{"formula": "trigonal Tl3GaCl5", "sg": "No. 150", "xc": "DFT-PBE", "total magnetic moment per atom [μ_B/atom]": 0.0}
{"formula": "orthorhombic Li5AlO4", "sg": "No. 17", "xc": "DFT-r2SCAN", "formation energy per atom [eV atom⁻¹]": -2.3}
{"formula": "MoN", "sg": "Cmce", "case": "no spin", "xc": "DFT-r2SCAN", "crystal density [g/cm^3]": 9.06, "cohesion energy [eV atom⁻¹]": 5.73, "DOS(EF) [per eV per atom]": 0.316, "measured": "MoN (hexagonal): density = 9.2 g/cm³ (298 K)"}
{"formula": "orthorhombic MnFe2CoB4", "sg": "No. 44", "xc": "DFT-r2SCAN", "average volume per atom [Å³/atom]": 8}
{"formula": "Ta3CN", "sg": "P63mc", "xc": "DFT-r2SCAN", "average volume per atom [Å³/atom]": 12}
{"formula": "rhombohedral FeCr3S6", "sg": "No. 146", "xc": "DFT-HSE06", "maximum local magnetic moment [μ_B]": 3.69, "saturation magnetization [T]": 0.25, "energy by which FM order is favored over the best competing order [meV per magnetic atom]": -84}
{"formula": "tetragonal Tl2CoPdF6", "sg": "No. 123", "xc": "r2SCANh", "computed electronic band gap [eV]": 2.6}
{"formula": "orthorhombic K4Nb3O8(OH)2", "sg": "No. 38", "xc": "DFT-r2SCAN", "average volume per atom [Å³/atom]": 12}
{"formula": "hexagonal BaSrO2", "sg": "No. 194", "xc": "the Wannier-Mott model (on r2SCAN's masses and permittivity)", "exciton binding energy in the hydrogenic Wannier model [eV]": 0.392, "exciton radius in the hydrogenic Wannier-Mott model [Å]": 4.7}
{"formula": "Li3Zn2SbO6", "sg": "C2/m", "xc": "DFT-r2SCAN", "crystal density [g/cm^3]": 5.32, "ΔE vs. competing phases [meV/atom]": 13, "cohesion energy [eV atom⁻¹]": 4.15}
{"formula": "orthorhombic Ba3SbI3", "sg": "No. 47", "xc": "r2SCAN+rVV10", "formation energy per atom [eV atom⁻¹]": -1.8}
{"formula": "La2Pd2CuAl5", "sg": "Ibam", "xc": "DFT-r2SCAN", "average volume per atom [Å³/atom]": 20}
{"formula": "tetragonal CsBaSb", "sg": "No. 129", "xc": "an optimally tuned hybrid with spin-orbit coupling", "computed electronic band gap [eV]": 2.0}
{"formula": "LiPt2Ga4", "sg": "P4/mmm", "xc": "DFT-r2SCAN", "crystal density [g/cm^3]": 10.25, "ΔE vs. competing phases [meV/atom]": 187, "cohesion energy [eV atom⁻¹]": 3.93, "DOS(EF) [per eV per atom]": 0.27}
{"formula": "tetragonal BaSnN2", "sg": "No. 122", "xc": "DFT-r2SCAN", "total magnetic moment per atom [μ_B/atom]": 0.0}
{"formula": "orthorhombic Cs2SiP2", "sg": "No. 72", "xc": "DFT-PBE", "average volume per atom [Å³/atom]": 34, "measured": "volume = 32.66 Å³/atom (diffraction)"}
{"formula": "LaCuO2", "sg": "Pa-3", "xc": "DFT-r2SCAN", "average volume per atom [Å³/atom]": 15, "measured": "LaCuO2 (R-3m): volume = 18.10 Å³/atom (diffraction)"}
{"formula": "tetragonal NaInSe2", "sg": "No. 122", "xc": "r2SCANh", "computed minimum direct band gap [eV]": 2.51, "crystal density [g/cm^3]": 4.06, "ΔE vs. competing phases [meV/atom]": -39}
{"formula": "rhombohedral AuPO3", "sg": "No. 155", "xc": "DFT-PBE", "average volume per atom [Å³/atom]": 34}
{"formula": "orthorhombic CuCr2Se3Br", "sg": "No. 46", "xc": "DFT-r2SCAN", "average volume per atom [Å³/atom]": 21}
{"formula": "triclinic Li4Cr3F12", "sg": "No. 2", "xc": "r2SCAN+U", "formation energy per atom [eV atom⁻¹]": -3.1}
{"formula": "rhombohedral Ra2NiPoO6", "sg": "No. 166", "xc": "r2SCAN+U", "energy by which FM order is favored over the best competing order [meV per magnetic atom]": -42}
{"formula": "cubic GdScRu6C2", "sg": "No. 225", "xc": "DFT-r2SCAN", "G-modulus [GPa]": 140, "modulus of elasticity [GPa]": 351}
{"formula": "β-Na3SbS4", "xc": "r2SCAN+rVV10", "computed electronic band gap [eV]": 2.4}
{"formula": "tetragonal LiLaTa2O7", "sg": "No. 119", "xc": "DFT-r2SCAN", "G-modulus [GPa]": 57, "modulus of elasticity [GPa]": 139}
{"formula": "tetragonal Ag2BaSiSe4", "sg": "No. 121", "xc": "DFT-HSE06", "average volume per atom [Å³/atom]": 26}
{"formula": "orthorhombic Li2PtS2", "sg": "No. 71", "case": "compare: mixture", "xc": "DFT (LDA)", "LDA equilibrium volume [Å³/atom]": 17.19, "LDA formation energy [eV atom⁻¹]": -0.926}
{"formula": "CdMnO2", "sg": "R-3m", "xc": "r2SCAN+U", "computed electronic band gap [eV]": 0.2}
{"formula": "tetragonal LaScAl2", "sg": "No. 123", "xc": "the RPA on formation and cohesion (on PBEsol's orbitals)", "E_f (RPA) [eV atom⁻¹]": -0.41}
{"formula": "orthorhombic LiMnO2", "xc": "DFT-r2SCAN", "maximum local magnetic moment [μ_B]": 3.16, "saturation magnetization [T]": 0.00, "energy by which FM order is favored over the best competing order [meV per magnetic atom]": -133, "measured": "ordered moment = 3.69 μB (for Mn, at 11 K, by neutron diffraction, on a powder)"}
{"formula": "NiSiTe", "sg": "R-3m", "xc": "r2SCAN+rVV10", "formation energy per atom [eV atom⁻¹]": -0.3}
{"formula": "tetragonal Cs2FeF5", "sg": "No. 123", "xc": "r2SCAN+U", "formation energy per atom [eV atom⁻¹]": -2.9}